ScTaPt<sub>4</sub>Ga<sub>2</sub> in #187 by MS0 -> density of states within about 0.2 eV of the Fermi level 0.421 states/eV per atom
Ca<sub>3</sub>BeN<sub>2</sub>O in #123 by MACE-MPA-0 (machine-learned potential) -> volume 14.6 Å³/atom
PbZnSnS<sub>3</sub> in #156, fixed PbCdSnS<sub>3</sub> cell by GGA-PBEsol -> mean distance to the nearest neighbour 2.687 Å, mean distance from the Zn site to its 6 nearest neighbours 2.701 Å
Cu<sub>2</sub>In<sub>2</sub>SnSb in #160, fixed Au<sub>2</sub>In<sub>2</sub>SnSb cell by GGA-PBEsol -> elastic constant C44 14.54 GPa, Poisson's ratio (Hill average) 0.322, longitudinal speed of sound in a polycrystal 2.781 km/s, transverse speed of sound in a polycrystal 1.426 km/s, elastic Debye temperature 164.2 K
TiPd<sub>2</sub>O<sub>6</sub> in #162, fixed ZrPd<sub>2</sub>O<sub>6</sub> cell by HSE06 hybrid DFT -> calculated band gap 2.07 eV
Cd<sub>4</sub>S<sub>3</sub>Se in #7 by PBEsol+D3(BJ) (remark: doubtful: it includes the strain energy of another functional's geometry) -> energy relative to the Pmn21 order 1.319 meV/atom
Sr3Fe2CuO8 in Pmmm by CHGNet 0.3.0 (machine-learned potential) (remark: without LO-TO splitting) -> highest zone-center phonon frequency 520 cm-1
Hf2PtGe in P21/m, +1.5% biaxial strain in the (001) plane by GGA-PBEsol -> density of states within about 0.2 eV of the Fermi level 0.656 states/eV per atom, energy relative to the unstrained cell 5.157 meV/atom, mean in-plane stress, positive in tension 2.790 GPa
CsPbBr<sub>3</sub> in #127, ε_[001] = -2%, uniaxial by r2SCAN+D3(BJ) -> hole mass (harmonic mean over directions) 0.219 m_e; vs experimental value: unstrained CsPbBr3 (Pnma): hole mass = 0.26 m_e (angle-resolved photoelectron spectroscopy)
Y<sub>3</sub>ScPt<sub>4</sub>Ag<sub>4</sub> in #8 by r2SCAN meta-GGA -> lattice constant a 9.047 Å, lattice constant b 11.12 Å, lattice constant c 5.244 Å, density 10.64 g/cm³, mean distance to the nearest neighbour 2.806 Å, β of the conventional cell 115.6 °
Hf<sub>4</sub>TiAl<sub>3</sub> in #69 by GGA-PBEsol -> formation energy -0.27 eV/atom
C<sub>4</sub>I<sub>2</sub>F<sub>6</sub>Te in #15 by r2SCAN+D4 (remark: doubtful) -> hole mass (harmonic mean over directions) 7.375 m_e
NiSnSe<sub>3</sub> in #12 by r2SCAN+rVV10 -> mean distance from the Ni site to its 4 nearest neighbours 2.353 Å
Mn<sub>2</sub>IrO<sub>4</sub> in #10 by GGA-PBEsol -> calculated band gap 0.17 eV
Sr2CdZnO2Te2 in P3m1 by GGA-PBEsol (remark: without LO-TO splitting) -> highest zone-center phonon frequency 553 cm-1
Zn4SSe2Te in I-42m by SCAN+rVV10 -> formation energy -0.72 eV/atom